Computed values

orthorhombic germanium selenide (+2% biaxial (100) strain at constant perpendicular cell length) was studied in rVV10 (remark: without LO-TO splitting), where its top optical phonon equals 211 cm⁻¹. Experimentally, unstrained GeSe (gamma, hexagonal layered, P63mc) has a highest zone-centre phonon of 269 cm⁻¹ (Raman spectroscopy).

Within DFT (PBEsol), MnPtNiGe (F-43m, no. 216) (remark: without LO-TO splitting) is found to have a top optical phonon of 220 cm⁻¹.

Na6SbBi (P-6m2, no. 187) (-0.5% uniaxial deformation along [1-100]) was studied in DFT (PBE) (remark: without LO-TO splitting), where its top optical phonon equals 185 cm⁻¹.

ordered Ge0.25Si0.75 (C2/m, no. 12) was studied in Tersoff (force field) (remark: without LO-TO splitting), where its top optical phonon equals 529 cm⁻¹. As measured, Ge0.25Si0.75 (diamond-type random alloy, Fd-3m) has a highest zone-centre phonon of 502 cm⁻¹ (film, 300 K, Raman scattering).